At the optPBE-vdW level, neutral Al_Y (next to 16 Al) in Y-Cu-Al compound Y₂CuAl₇ in P4mm (30 atoms/cell) shows a density of states within about 0.4 eV of the Fermi level of 0.355 states/eV per atom.
According to DFT-LDA, Rb₂InGaAs₂O in Cm (remark: doubtful: it includes the strain energy of another functional's geometry) has an energy of formation of -0.9 eV/atom.
According to PET-MAD-S 1.6 (machine-learned potential), the platinum palladium silicide PtPdSi₂ in P2₁/m has a bulk modulus of 157 GPa.
According to HSE06 hybrid DFT, the Fe-Ir compound FeIr₅ in Cm has a density of states within about 0.2 eV of the Fermi level of 0.657 states/eV per atom, a spin polarisation near the Fermi level of 6.26 % and a largest spin moment on one atom of 3.633 μB.
According to r2SCAN+SOC, SrRh2Sn2 in I4/mmm has an energy of formation of -0.7 eV/atom.
At the r2SCAN0 level, Sc₂GeSb₂Te₇ in P-3m1 shows a calculated widest gap near the Fermi level of 1.321 eV and a calculated gap between filled and empty levels of 1.321 eV.
At the HSE06 hybrid DFT level, the manganese tin telluride MnSn₄Te₅ in I4 shows a net moment of 0.5 μB/atom.
According to HSE06 hybrid DFT, CaMgLa₄Se₃S₃ in P2/m (remark: doubtful: it includes the strain energy of another functional's geometry) has an energy of formation of -2.1 eV/atom.
At the r2SCAN meta-GGA level, a (001) slab of Ba-Ca-Sn compound BaCa₂Sn in Cmcm (thickness t = 4.5 Å) shows a mean distance to the nearest neighbour of 3.364 Å, a distance between the film's outermost nuclei of 3.323 Å and a shortest distance between two atoms of 3.207 Å.
According to HSE06 hybrid DFT, the (11-20) surface of Ba2SnTe3 in P-3m1 (11.9 Å film) has an electron affinity of 2.6 eV.
According to rMS-RPBEl, the Nb-Rh compound NbRh in P4/mmm has a density of states within about 0.4 eV of the Fermi level of 0.821 states/eV per atom.
According to TASK, a freestanding sheet of SnGeTe₂ in R3m (1-layer-thick film) (remark: doubtful) has an ionization energy of 4.7 eV.
According to TASK, a (101) slab of silver cadmium iodide in I-42m (thickness t = 5.7 Å) has an ionization energy of 6.3 eV.
At the r2SCAN meta-GGA level, Co_Rh in Y-Ir-Rh compound Y₂Ir₃Rh in R-3m (substitution level 1/4) shows a density of states within about 0.4 eV of the Fermi level of 0.756 states/eV per atom.
At the vdW-DF3-opt1 level, a sheet of HfSn2S2Se4 shows an electron affinity of 5.8 eV.
At the Hartree-Fock level, the indium manganese gallium fluoride InMnGaF₆ in P312 shows a largest spin moment on one atom of 4.607 μB.
At the r2SCAN meta-GGA level, a (100) slab of strontium magnesium indium germanide SrMg₂InGe in I4mm (thickness t = 4.5 Å) shows a work function of 3.1 eV.
According to MACE-MPA-0 (machine-learned potential), the Cu-Zn-Al compound Cu₄ZnAl in C2/m has an energy of formation of -0.1 eV/atom.
According to r2SCAN meta-GGA, a (10-10) slab of Zr-Rh-Pd-Al compound Zr₃Rh₂PdAl₃ in P-62m (thickness t = 6.2 Å) has a work function of 3.7 eV.
According to HSE06 hybrid DFT, the (100) surface of YFe2BSi in I4mm (3.7 Å film) has a work function of 3.6 eV.
At the HISS level, a (010) slab of bowieite (rhodium sesquisulfide) (thickness t = 6.0 Å) shows a calculated smallest direct gap of 0.800 eV. In experiments on bulk Rh2S3 (Pbcn), the band gap is 0.8 eV (300 K, thermal activation).
According to HSE06 hybrid DFT, the Sr-Cu-In compound SrCu₂In₅ in C2/m (remark: doubtful: it includes the strain energy of another functional's geometry) has an energy of formation of -0.2 eV/atom.
According to N12, a (110) slab of Ta-Pt compound TaPt in Cmcm (thickness t = 8.1 Å) (remark: doubtful: it includes the strain energy of another functional's geometry) has a surface energy of 2.3 J/m2.
At the HSE06 hybrid DFT level, a (11-20) slab of gadolinium copper germanide GdCuGe in P6₃/mmc (thickness t = 6.3 Å) shows a calculated band gap of 0.0 eV.